{"formula": "Cs2SnI6", "sg": "Fm-3m", "case": "-0.5% biaxial strain in the (110) plane", "xc": "HSE06@PBE", "calculated VBM–CBM gap [eV]": 0.93}
{"formula": "BaSnTi2O6", "sg": "P4/mmm", "xc": "MACE-MPA-0 (machine-learned potential)", "lowest zone-center optical phonon frequency (negative if imaginary) [cm⁻¹]": -188.9}
{"formula": "monoclinic ordered Ga0.2Al0.8P", "sg": "#8", "xc": "PET-OMAD-S+D3(BJ) (machine-learned potential)", "ΔEf [eV atom⁻¹]": -0.48}
{"formula": "monoclinic Ga8ScK", "sg": "#12", "xc": "PET-OMat-S (machine-learned potential)", "ΔEf [eV atom⁻¹]": -0.18}
{"formula": "2H-GaSb", "case": "+2.4% uniaxial deformation along [11-20]", "xc": "DFT-PBEsol", "lattice constant a [Å]": 4.309, "lattice parameter c [Å]": 7.072, "calculated density [g/cc]": 5.508, "average nearest-neighbor distance ⟨dNN⟩ [Å]": 2.644, "minimum first-shell distance around Sb [Å]": 2.644, "maximum first-shell bond length around antimony [Å]": 2.663, "experimental value": "unstrained GaSb (zincblende, F-43m): density 5.62 g/cm³"}
{"formula": "rhombohedral ordered In0.5GaAl0.5Se3", "sg": "#146", "case": "+0.8% (0001) biaxial strain", "xc": "PET-MAD-S 1.6 (machine-learned potential)", "strain energy [meV atom⁻¹]": 1.309, "half-trace of the in-plane stress tensor (compression negative) [GPa]": 1.153}
{"formula": "tetragonal CuAgTi2", "sg": "#99", "case": "under biaxial strain of +1.5% in the (001) plane, other dimensions fixed", "xc": "PET-OMat-S (machine-learned potential)", "strain energy [meV atom⁻¹]": 5.443, "half-trace of the in-plane stress tensor (compression negative) [GPa]": 3.559}
{"formula": "Rb2BiNbO6", "sg": "Fm-3m", "xc": "DFT-PBEsol", "GH [GPa]": 100.7, "Hill Young's modulus EH [GPa]": 244.4, "C11 [GPa]": 316.3, "C12 [GPa]": 55.47, "C44 [GPa]": 84.60}
{"formula": "vacancy-ordered double perovskite PtCs2I6", "xc": "DFT (LDA)", "V/N [A^3/atom]": 37.2, "experimental value": "volume 38.59 Å³/atom (diffraction)"}
{"formula": "monoclinic ordered Ta0.5Nb0.5C", "sg": "#6", "xc": "PET-OMAD-S (machine-learned potential)", "GH [GPa]": 120.0, "Hill Young's modulus EH [GPa]": 312.9, "Poisson's ratio from the Hill-averaged bulk and shear moduli": 0.304, "polycrystalline longitudinal sound velocity [km s⁻¹]": 6.423, "transverse acoustic velocity vT in polycrystalline form [km s⁻¹]": 3.411, "θD from elastic constants [K]": 495.9}
{"formula": "Cd5ZnS3Se3", "sg": "P3m1", "xc": "DFT-PBEsol", "V/N [A^3/atom]": 25.4}
{"formula": "BeCd2ZnSe4", "sg": "Pm", "xc": "DFT-PBE", "V/N [A^3/atom]": 24.8}
{"formula": "W3MoS2Se6", "sg": "P3m1", "case": "-3% uniaxial strain along [1-100], other dimensions held", "xc": "PBE+D3(BJ)", "average nearest-neighbor distance ⟨dNN⟩ [Å]": 2.471, "minimum first-shell distance around W [Å]": 2.396, "maximum first-shell bond length around tungsten [Å]": 2.535}
{"formula": "orthorhombic TiHfN", "sg": "#65", "xc": "PW91", "remark": "doubtful: it includes the strain energy of another functional's geometry", "ΔEf [eV atom⁻¹]": -1.27}
{"formula": "KBiS2", "sg": "R-3m", "xc": "MACE-MPA-0+D3(BJ) (machine-learned potential)", "V/N [A^3/atom]": 26.6, "experimental value": "volume 27.18 Å³/atom (293 K, diffraction)"}
{"formula": "trigonal Mo2VCsO8", "sg": "#164", "case": "P = 4 GPa", "xc": "PBE+U", "V/N [A^3/atom]": 17.2, "experimental value": "Mo2VCsO8 (P-3m1) at ambient pressure: volume 18.45 Å³/atom (diffraction)"}
{"formula": "HfNb2TiC4", "sg": "C2/m", "xc": "r2SCAN+rVV10", "calculated VBM–CBM gap [eV]": 0.00}
{"formula": "hexagonal ordered Zr0.5Ti0.5N", "sg": "#187", "case": "starting from the P3m1 structure", "xc": "WC", "electronic density of states near the Fermi level (within about 0.2 eV) [states/eV per atom]": 0.287, "total energy with respect to the P-6m2 structure [meV atom⁻¹]": 0.00}
{"formula": "orthorhombic ordered Al0.5In1.5SbN", "sg": "#35", "case": "P = 3 GPa", "xc": "DFT-PBEsol", "electronic density of states near the Fermi level (within about 0.2 eV) [states/eV per atom]": 0.255}
{"formula": "rhombohedral GeS", "sg": "#160", "xc": "GW (G0W0@PBE)", "remark": "doubtful: the step to a band edge, which was taken from another method's bands, may not hold here", "calculated lowest direct bandgap [eV]": 0.215, "experimental value": "GeS (Pnma): smallest direct gap 1.59 eV (single crystal, 295 K, photoreflectance)"}
{"formula": "zinc-blende SnC", "sg": "F-43m", "case": "-1.6% uniaxial strain along [110]", "xc": "WC", "calculated VBM–CBM gap [eV]": 0.70}
{"formula": "tetragonal Al2Mo", "sg": "#141", "xc": "DFT-PBE", "lattice constant a [Å]": 3.899, "lattice parameter c [Å]": 24.04, "calculated density [g/cc]": 5.449, "average nearest-neighbor distance ⟨dNN⟩ [Å]": 2.641, "minimum first-shell distance around Al [Å]": 2.637, "maximum first-shell bond length around aluminum [Å]": 2.888}
{"formula": "trigonal Al2InP3", "sg": "#156", "case": "-3.6% (0001) biaxial strain", "xc": "DFT-PBE", "V/N [A^3/atom]": 21.7}
{"formula": "monoclinic ordered Cd0.5Hg0.25Zn0.25Se", "sg": "#8", "xc": "Stillinger-Weber (force field)", "GH [GPa]": 27.46, "Hill Young's modulus EH [GPa]": 70.85, "Poisson's ratio from the Hill-averaged bulk and shear moduli": 0.290, "polycrystalline longitudinal sound velocity [km s⁻¹]": 3.833, "transverse acoustic velocity vT in polycrystalline form [km s⁻¹]": 2.084, "θD from elastic constants [K]": 232.2}